Compound  Symmetry  System  Theory  Remark  Volume [Å³/atom]  observed
HfVGa  P4/nmm  -  PBEsol  -  16  -
GaMgPd2  P4/mmm, tetragonal  -  HISS  doubtful: it relaxed to a cell whose proportions differ from the given one's by over 8%  15  -
BaAl2Se2Te2  Cccm  -  r2SCAN  -  33  -
BaCu2In  R-3m, rhombohedral  -  r2SCAN  -  25  -
Ag2CuNi  C2/m, monoclinic  -  HSE06  doubtful: the cell isn't fully relaxed  15  -
GaInTe2  P4/mmm, tetragonal  at 1.5 GPa  r2SCAN+rVV10  -  27  -
SrLiZn2Ga  Imm2  -  LDA  -  19  -
Mg3Sc  P63/mmc  -  vdW-DF-cx  -  23  -
As3GeSbSiZn2  P1, triclinic  -  PBEsol  -  23  -
cubic GaN  -  at 6 GPa  LDA  -  11  GaN (P63mc) at ambient pressure: volume 11.52 Å³/atom (diffraction)
GeMgO3  C2/m, monoclinic  -  PBEsol  -  11  GeMgO3 (C2/c): volume 10.88 Å³/atom (293 K, diffraction)
AlB3Ga2N2P4  Cm, monoclinic  (001)-plane biaxial strain: +1.5%  HSE06  -  13  -